Crystal & Symmetry & Case & measured & Method & Result \\
\hline
Zn$_{2}$CaSSe$_{2}$ & No. 119 & - & - & HSE06 hybrid DFT & calculated direct gap E$_{g}$,dir 2.813 eV \\
ordered In$_{0.4}$Al$_{0.6}$As & No. 119 & - & - & r²SCANh & calculated direct gap E$_{g}$,dir 1.915 eV \\
AgBaSeF & No. 129 & - & - & HSE06 hybrid DFT & calculated direct gap E$_{g}$,dir 2.240 eV \\
InAl3Se4 & P63mc & at 1.5 GPa & - & HSE06+D3(BJ) & calculated direct gap E$_{g}$,dir 2.541 eV \\
Bi$_{2}$S$_{2}$Te & No. 12 & uniaxially strained by +0.75% along [100] & - & N12 & calculated direct gap E$_{g}$,dir 1.213 eV \\
Be$_{3}$MgS$_{2}$Te$_{2}$ & No. 160 & - & - & HSE06 hybrid DFT & calculated direct gap E$_{g}$,dir 1.769 eV; harmonic average of the effective mass of holes over crystal directions 0.393 m_e \\
8H-silicon carbide & - & - & SiC (3C, F-43m): smallest direct gap = 6.0 eV (298 K) & mBJ & calculated direct gap E$_{g}$,dir 3.864 eV \\
calcium titanium nitride CaTiN$_{2}$ & No. 129 & same cell size and shape as CaHfN$_{2}$ & - & DFT (PBEsol) & calculated direct gap E$_{g}$,dir 0.837 eV \\
Mn$_{2}$Sr$_{2}$OTe$_{2}$F$_{2}$ & No. 139 & uniaxially strained by -1.5% along [110] & - & sX-LDA & calculated direct gap E$_{g}$,dir 2.727 eV; maximum spin magnetic moment on a single atom 4.659 μ_B \\
chalcopyrite magnesium silicon phosphide & - & P = 0.5 GPa & MgSiP2 (chalcopyrite, I-42d) at ambient pressure: band gap = 2.34 eV (UV-vis-NIR transmittance) & HSE06 hybrid DFT & calculated direct gap E$_{g}$,dir 1.992 eV \\
sodium aluminum sulfide NaAlS$_{2}$ & No. 166 & - & - & GW (G0W0@r²SCAN) & calculated direct gap E$_{g}$,dir 4.736 eV \\
rhombohedral potassium niobate & No. 160 & biaxially strained by -2% in the (0001) plane & - & r²SCANh & calculated direct gap E$_{g}$,dir 4.243 eV \\
wurtzite AlN & P63mc & - & band gap = 6.2 eV (2H, 300 K) & rMS-RPBEl & calculated direct gap E$_{g}$,dir 4.379 eV \\
ScInGe$_{2}$O$_{7}$ & No. 5 & - & - & r²SCAN+D3(BJ) & calculated direct gap E$_{g}$,dir 3.654 eV \\
Si$_{2}$N$_{2}$O (disilicon dinitride oxide) & No. 36 & (100) in-plane biaxial strain of +1.6%, no out-of-plane cell relaxation & - & r2SCAN meta-GGA & calculated direct gap E$_{g}$,dir 5.352 eV \\
Zn$_{4}$BeSe$_{3}$Te$_{2}$ & No. 44 & -1.5% strain along the [010] axis, no transverse cell relaxation & - & RS-DDH & calculated direct gap E$_{g}$,dir 2.372 eV \\